Calculated properties

crystal & space group & method & V/N [Å3/atom] & measured \\
\hline
zinc-blende cadmium(II) sulfide & F$\bar{4}$3m, No. 216 & Stillinger-Weber (force field) & 24.8 & volume = 24.81 Å³/atom (diffraction) \\